Computed values

InTl2KBr4 (space group P2/m, no. 10) / HSE06 / theoretical band gap Eg 2.5 eV
defect chalcopyrite Al2HgSe4 / GGA-PBEsol / density ρ 5.339 g/cm³ / mean nearest-neighbour distance 2.444 Å / lattice parameter a 5.737 Å / cell parameter along the c axis 10.78 Å / mean interatomic distance between aluminum and its 4 nearest neighbouring atoms 2.409 Å [experimental value: a = 5.708, c = 10.74 Å (diffraction); Al2HgSe4 (spinel, Fd-3m): density 6.06 g/cm³ (metastable high-pressure phase, X-ray density)]
Zn4Al (space group C2/m) / LDA / V/N 14 Å³/atom
cesium azide (CsN3) (space group R-3m, no. 166) / mBEEF (remark: doubtful) / harmonic mean of the directional hole effective masses 2.769 m0
SnTa4C2As (space group P-6m2, no. 187) / SOGGA / density of states N(E) averaged over approximately EF ± 0.2 eV 0.389 states/eV per atom
B2PAs (space group I-42d), -3% uniaxial strain along [110] / r²SCAN+D3(BJ) / strain energy Es 13.62 meV per atom / uniaxial tensile stress (negative in compression) -11.96 GPa
IrMoVTa (space group F-43m, no. 216) / PET-OMat-S (machine-learned potential) / formation enthalpy -0.3 eV/atom
PbZr3Ca4O12 (space group Im-3m, no. 229) / r²SCAN / CBM effective mass 0.37 m0
K2Na3H5 (space group C2/m) / HSE06 / speed of sound (shear waves, polycrystal) 3.101 km/s / elastic Debye temperature θD 392.9 K
Al2Cu4HfSr (space group P-6m2, no. 187) / MACE-MPA-0 (machine-learned potential) (remark: without LO-TO splitting) / maximum zone-center phonon frequency (no LO-TO splitting) 295 cm-1
GaAgGeSe4 (space group I-4, no. 82), under uniaxial strain of +1.2% in the [100] direction / GGA-PBEsol (remark: without LO-TO splitting) / maximum zone-center phonon frequency (no LO-TO splitting) 272 cm-1
Sn3SrO4 (space group P-62c, no. 190) / PBEsol+D3(BJ) (remark: doubtful: it includes the strain energy of another functional's geometry) / formation enthalpy -1.8 eV/atom
PdCa2 (space group I4/mmm, no. 139) / r²SCAN / density ρ 3.634 g/cm³ / mean nearest-neighbour distance 3.042 Å / lattice parameter a 3.580 Å / cell parameter along the c axis 13.30 Å / average distance from the Pd site to its 8 nearest neighbors 3.042 Å
ordered LiAl0.5Ga0.5Se2 (space group I-4, no. 82) / GGA-PBEsol (remark: without LO-TO splitting) / maximum zone-center phonon frequency (no LO-TO splitting) 356 cm-1
VMgO3 (space group Cmcm, no. 63) / HSE06 / V/N 14 Å³/atom [experimental value: VMgO3 (Cmmm): volume 13.88 Å³/atom (diffraction)]
LaGe5 (space group Immm, no. 71), +2.25% (100) biaxial strain / GGA-PBEsol (remark: without LO-TO splitting) / maximum zone-center phonon frequency (no LO-TO splitting) 204 cm-1